First-principles data

Compound & Space group & Case & Method & Remark & ω$_{max}$(Γ) [cm⁻¹] & observed \\
\hline
LaAl$_{2}$Si$_{2}$ & P$\bar{3}$m1, No. 164 & - & HSE06 & without LO-TO splitting & 378 & - \\
SrRh$_{2}$B$_{2}$N & I4/mmm, No. 139 & P = 5 GPa & HSE06 & without LO-TO splitting & 1220 & - \\
Sc$_{2}$CoIn & P4/mmm, No. 123 & - & PET-OMat-S (machine-learned potential) & without LO-TO splitting & 259 & - \\
LiAgSe & F-43m & - & PBEsol & without LO-TO splitting & 237 & - \\
TiNbNi & I4mm & - & PBEsol & without LO-TO splitting & 277 & - \\
Pt$_{2}$Cu$_{5}$Ni & I4/mmm, No. 139 & (100) plane strained biaxially by +1% & PET-OMAD-S (machine-learned potential) & without LO-TO splitting & 254 & - \\
Hg3S2Te & P63mc & - & r2SCAN & without LO-TO splitting & 269 & - \\
RbCrSe2 & R3m & - & PET-OMat-S (machine-learned potential) & without LO-TO splitting & 248 & - \\
Cd$_{2}$SnZn$_{2}$Te$_{5}$ & Imm2, No. 44 & - & PBEsol & without LO-TO splitting & 173 & - \\
α-quartz silica & - & - & r2SCAN & without LO-TO splitting & 1163 & highest zone-centre phonon = 1157 cm⁻¹ (1.5 K, infrared reflectivity fit) \\
La2PdZnAs2O2 & P-4m2 & +2.4% biaxial strain in the (110) plane & PBEsol & without LO-TO splitting & 438 & - \\
SrIrAs & P6$_{3}$/mmc, No. 194 & - & LDA & without LO-TO splitting & 253 & - \\
CaLaAu2As2 & P-3m1 & - & PBEsol & without LO-TO splitting & 189 & - \\
Ga$_{2}$Al$_{2}$B$_{3}$Sb$_{7}$ & I$\bar{4}$m2, No. 119 & - & r2SCAN & without LO-TO splitting & 522 & - \\
NiAuIn & Imma & - & HISS+SOC & without LO-TO splitting & 254 & - \\
Ag$_{2}$GaAlSe$_{4}$ & I$\bar{4}$2m, No. 121 & - & MACE-MPA-0 (machine-learned potential) & without LO-TO splitting & 331 & - \\